Calculated properties

According to r2SCAN+SOC, SrPdAuSi₂ (I4̄m2, No. 119) ([110] axis strained uniaxially by +2.4%) has a volume per atom of 19.2 A^3/atom.
At the mBEEF level, Rb2InScS4 (P2/m) shows a calculated electronic band gap of 2.02 eV.
According to PET-OMAD-S (machine-learned potential), Ti₂TaSb (P4/mmm, No. 123) has a volume per atom of 17.6 A^3/atom.
As measured, unstrained Mo2GaC (MAX phase, P63/mmc) has a = 3.01, c = 13.18 Å. As measured, unstrained Mo2GaC (P63/mmc) has a density of 8.79 g/cm³ (theoretical density from lattice parameters). At the r2SCAN level, Mo₂GaC MAX phase (-1% isotropic strain within the (0001) plane) shows a cell parameter a of 3.024 Å, a lattice parameter c of 13.24 Å, a mass density of 8.667 g cm⁻³, a nearest-neighbor distance averaged over all atoms of 2.271 Å, a shortest bond length from Ga to its first coordination sphere of 2.749 Å and a first-shell Ga bond distance (max.) of 3.024 Å.
At the r2SCAN level, Cu₂ZnSiSSe₃ (Cm, No. 8) (remark: without LO-TO splitting) shows a highest Γ-point phonon frequency of 454 cm-1.
Experiment gives InS (Pnnm) a volume of 23.29 Å³/atom (diffraction). According to r2SCAN, InS (indium monosulfide) (Pnnm, No. 58) has a volume per atom of 24.9 A^3/atom.
According to LDA, Ag4Si (Im-3m) has a volume per atom of 18.6 A^3/atom.
At the vdW-DF3-opt1 level, Zr3S2Se4 (R3) shows a volume per atom of 23.8 A^3/atom.
At the HSE06 level, GaIn₄P₂As₃ (Imm2, No. 44) (+3% isotropic strain within the (001) plane) shows a volume per atom of 26.9 A^3/atom.
According to PET-OMat-S (machine-learned potential), Cr₃N (P6₃22, No. 182) (-4.5% isotropic strain within the (0001) plane) has a volume per atom of 9.7 A^3/atom.
According to r2SCAN, VZrCrRu (P4mm, No. 99) (in the unit cell of TaZrCrRu) (remark: doubtful) has a near-Fermi-level density of states (DOS, window half-width ≈ 0.2 eV) of 0.822 states/eV per atom, a mean carrier speed at the Fermi energy of 2.778 10⁵ m/s, a near-EF spin polarization of -72.21 % and a maximum atom-resolved spin moment of 2.327 μ_B.
At the PBEsol level, TiTaAgAl₅ (P4/mmm, No. 123) shows an elastic stiffness c33 of 205.7 GPa, an elastic stiffness c44 of 66.11 GPa, a Poisson's ratio (Voigt–Reuss–Hill average) of 0.268, a polycrystalline P-wave velocity of 5.909 km s⁻¹, a transverse wave speed cT in a polycrystalline solid of 3.325 km s⁻¹ and a ΘD (elastic) of 436.9 K.